Simulation summary

* LiCaAs in P-62m: DFT (r2SCAN) magnetization M 0.00 μB per atom
* La3Ru7 in P321: PET-MAD, harmonic, on a structure that the potential relaxed and DFT didn't MLIP-predicted lowest ω_opt(Γ) (< 0 if imaginary) 7 cm⁻¹, highest Γ-point phonon frequency without LO-TO splitting (machine-learning potential) 267 cm⁻¹, MLIP-predicted frequency of the softest cell-doubling mode (negative for an unstable mode) -15 cm⁻¹, MLIP minimum phonon frequency ω_min (negative if imaginary, otherwise 0) -15 cm⁻¹, phonon ω_max (MLIP) 267 cm⁻¹
* gray arsenic: DFT (LDA) volume per atom 20.4 Å^3/atom [observed: volume 21.33 Å³/atom (78 K, diffraction)]
* Cs8TeSe3 in I4/mmm: hybrid DFT (HSE06) calculated direct band gap 2.60 eV
* TeS2 in P-3m1: hybrid DFT (HSE06) calculated direct band gap 0.84 eV
* Al11As7Te6 in F-43m, (331) slab: DFT (r2SCAN) (remark: may be polar) surface energy γ 0.75 J/m^2
* Li3WO4(OH) in P63mc: hybrid DFT (HSE06) calculated band gap 6.19 eV
* VO2 in C2/c: DFT (r2SCAN) volume per atom 11.8 Å^3/atom [observed: VO2 (P21/c): volume 9.79 Å³/atom (diffraction)]